First-principles data

## orthorhombic magnesium germanium nitride [Pna2₁], (010) face, slab thickness = 16.6 Å
LDA results
calculated smallest direct gap: 2.139 eV
measured: MgGeN2 (Pna21): band gap 4.28 eV (film, optical transmittance)

## Cd5SeTe4 [R3m]
PBE results
calculated smallest direct gap: 0.341 eV
measured: Cd5SeTe4 (alloy, F-43m): band gap 1.43 eV (photoluminescence)

## YTlS₂ [R3̄m], (112̄0) face, slab thickness = 5.9 Å
r²SCAN results
calculated smallest direct gap: 1.617 eV

## HgK₄P₂ [R3̄m], (112̄0) face, slab thickness = 11.2 Å
HSE06@PBE results
calculated smallest direct gap: 1.235 eV

## In₂SeS [R3m], nanosheet, 3-layer slab
PBE0@PBE results
calculated smallest direct gap: 2.130 eV

## zinc metaphosphate [C2/c], (001) face, slab thickness = 4.7 Å
PBE results
calculated smallest direct gap: 2.731 eV

## corundum-type diindium trioxide [R3̄c], (0001) face, slab thickness = 14.6 Å
PBEsol results
calculated smallest direct gap: 1.203 eV
measured: bulk In2O3 (cubic, Ia-3): band gap 2.8 eV

## wurtzite zinc monoxide [P6₃mc]
HSE06@PBE results
calculated smallest direct gap: 2.465 eV
measured: band gap 3.35 eV (hexagonal)

## 1T-hafnium(IV) sulfide, nanosheet, 3-layer slab
PBE+D3(BJ) results
calculated smallest direct gap: 1.915 eV

## Mg₃H₂Cl₄, slab model of the (100) surface, with a thickness of about 7 Å, orientation given in the ordered crystal's own axes
PBE results
calculated smallest direct gap: 4.515 eV

## Mg₅Se₂Te₃ [C2/m], (100) face, slab thickness = 4.6 Å
PBEsol results
calculated smallest direct gap: 1.510 eV

## AgLi₃PCl [R3m], (112̄0) face, slab thickness = 3.5 Å
WC results
calculated smallest direct gap: 1.548 eV